Calculated properties

Task: estimate the PBEsol result for NbVN2 (P-6).
Answer: B_0 340 GPa

Task: estimate the PET-MAD-S 1.6 (machine-learned potential) result for CaScTaAu2 (I-4m2).
Answer: B_0 90 GPa

Task: estimate the SevenNet-0 (machine-learned potential) result for ReNi₂ (Cmcm, no. 63).
Answer: B_0 267 GPa

Q: What does PET-MAD-S 1.6 (machine-learned potential) give for Rb₂SnZn₂Te₄ (C2/m, no. 12)?
A: The B_0 is 21 GPa.

Task: estimate the PET-OMat-S (machine-learned potential) result for Pt₅AlSi (P4/mmm, no. 123).
Answer: B_0 205 GPa

Task: estimate the PBEsol result for Hf₃PtZn₂ (P3̄m1, no. 164).
Answer: B_0 146 GPa

Q: What does PET-OMAD-S (machine-learned potential) give for indium(II) sulfide (Pnnm, no. 58)?
A: The B_0 is 32 GPa.

Q: What does PBEsol give for Na3As-type trisodium phosphide?
A: The B_0 is 26 GPa.
Measurements on it find a bulk modulus of 26.5 GPa (hexagonal Na3As-type, powder, 300 K, XRD pressure-volume data).

Q: What does HSE06 give for IrPt₂Sn (P4/mmm, no. 123)?
A: The B_0 is 252 GPa.

Task: estimate the SevenNet-0 (machine-learned potential) result for Cu2GaAlOSe3 (P1).
Answer: B_0 31 GPa

Q: What does PET-OMat-S (machine-learned potential) give for In₆AlP₄As₃ (R3m, no. 160)?
A: The B_0 is 56 GPa.

Q: What does PBEsol give for Ti₄NiZn (P4/mmm, no. 123)?
A: The B_0 is 136 GPa.